## C7H6ClN5Zn (No. 14)
r²SCAN results
r²SCAN energy gap without spin-orbit interaction: 4.24 eV

## Y3NS3 (No. 14)
r²SCAN results
r²SCAN energy gap without spin-orbit interaction: 2.61 eV

## Al(NO3)(SeO4)·7H2O (No. 2)
r²SCAN results
r²SCAN energy gap without spin-orbit interaction: 4.40 eV

## Ba2CaO2Cl2 (No. 139)
r²SCAN results
r²SCAN energy gap without spin-orbit interaction: 3.64 eV

## Rb5I4Cl (Immm)
r²SCAN results
r²SCAN energy gap without spin-orbit interaction: 4.49 eV

## C8H7N3S2 (No. 19)
r²SCAN results
r²SCAN energy gap without spin-orbit interaction: 2.25 eV

## K2LuIO6 (Fm-3m)
r²SCAN results
r²SCAN energy gap without spin-orbit interaction: 2.86 eV

## Cs2TiI5Br (No. 107)
r²SCAN results
r²SCAN energy gap without spin-orbit interaction: 0.99 eV

## NaTl3Nb4O9(PO4)2 (Ama2)
r²SCAN results
r²SCAN energy gap without spin-orbit interaction: 2.99 eV

## Ca5Al2Si3O14 (No. 15)
r²SCAN results
r²SCAN energy gap without spin-orbit interaction: 5.57 eV

## C5H10 (P21/c)
r²SCAN results
r²SCAN energy gap without spin-orbit interaction: 7.17 eV

## CdIBr2 (No. 2)
r²SCAN results
r²SCAN energy gap without spin-orbit interaction: 1.08 eV

## Ba2ZnHfS5 (No. 36)
r²SCAN results
r²SCAN energy gap without spin-orbit interaction: 1.35 eV

## C14H18 (No. 14)
r²SCAN results
r²SCAN energy gap without spin-orbit interaction: 4.50 eV

## silver(I) fluoride (No. 187)
r²SCAN results
r²SCAN energy gap without spin-orbit interaction: 0.16 eV
measured: AgF (phase not stated): band gap = 2.8 eV (single crystal, indirect)

## TlYBi2O6 (No. 146)
r²SCAN results
r²SCAN energy gap without spin-orbit interaction: 2.80 eV

## GaSiSe3 (No. 12)
r²SCAN results
r²SCAN energy gap without spin-orbit interaction: 1.65 eV

## K6SrO4 (P63mc)
r²SCAN results
r²SCAN energy gap without spin-orbit interaction: 2.49 eV

## Mg2SbO2(AsO4) (No. 63)
r²SCAN results
r²SCAN energy gap without spin-orbit interaction: 3.64 eV

## C28H22Br4O4 (P-1)
r²SCAN results
r²SCAN energy gap without spin-orbit interaction: 0.90 eV

## C16H36Ag2N4O5 (No. 5)
r²SCAN results
r²SCAN energy gap without spin-orbit interaction: 4.27 eV

## Na2(BF4)F (No. 141)
r²SCAN results
r²SCAN energy gap without spin-orbit interaction: 7.29 eV

## C15H15ClN2O3 (P-1)
r²SCAN results
r²SCAN energy gap without spin-orbit interaction: 3.08 eV

## C14H18CdO12S2 (No. 2)
r²SCAN results
r²SCAN energy gap without spin-orbit interaction: 2.71 eV

## ordered Sr0.8Ca0.2S (No. 139)
r²SCAN results
r²SCAN energy gap without spin-orbit interaction: 2.86 eV

## Rb2HfSb2O6 (C2/m)
r²SCAN results
r²SCAN energy gap without spin-orbit interaction: 3.40 eV

## YInSeS (P-6m2)
r²SCAN results
r²SCAN energy gap without spin-orbit interaction: 0.97 eV

## Ca3Ga3NbSi2O14 (P321)
r²SCAN results
r²SCAN energy gap without spin-orbit interaction: 4.22 eV

## AuIrS2 (No. 194)
r²SCAN results
r²SCAN energy gap without spin-orbit interaction: 1.28 eV

## magnesium metagermanate (No. 11)
r²SCAN results
r²SCAN energy gap without spin-orbit interaction: 3.91 eV
measured: MgGeO3 (Pbca): optical gap = 5.68 eV (polycrystal, 295 K, diffuse reflectance)

## LaBiO3 (No. 161)
r²SCAN results
r²SCAN energy gap without spin-orbit interaction: 3.70 eV

## barium hexafluorotitanate (No. 166)
r²SCAN results
r²SCAN energy gap without spin-orbit interaction: 5.05 eV